DFT results

Os2ZrAl [Fm-3m] by PBE → volume 15.8 Å³/atom
KGa5Sn8O16 [I-4] by an independent-particle absorption spectrum (r²SCAN, shifted to HSE06's gap) → birefringence at 589 nm 0.042, refractive index at 589 nm 1.98, theoretical height of the onset of absorption above the band gap 0.08 eV
monoclinic Zr2GeO6 [C2, #5] by r²SCAN → volume 11.0 Å³/atom
tetragonal CaAl2Te4 [I422, #97] by DD-r²SCANH with spin-orbit coupling → theoretical band gap 2.22 eV
NbTeSe [P3m1] by r²SCAN+rVV10 → density 6.77 g/cm³, energy above competing phases 59 meV/atom, cohesive energy 4.72 eV/atom, states at Fermi level 0.71 per eV per atom
UTeO5 [Ama2] by r²SCAN+rVV10 → volume 16.9 Å³/atom; vs measured: UTeO5 (Pca21): volume 15.30 Å³/atom (diffraction)
O3-sodium chromite by r²SCAN+U → density 4.37 g/cm³, energy above competing phases -164 meV/atom
lithium tungstate(IV) by r²SCAN+rVV10 → energy of formation -2.42 eV/atom; vs measured: Li2WO4 (hexagonal, R-3): formation enthalpy -1603.7 kJ/mol (298 K)